formula & space group & method & result & observed \\
\hline
zinc-blende ZnSe & F-43m & rVV10 & calculated band gap 0.8 eV & band gap 2.82 eV \\
B2 ScRu & - & r2SCAN meta-GGA & lattice constant a 3.194 Å & a = 3.203 Å (diffraction) \\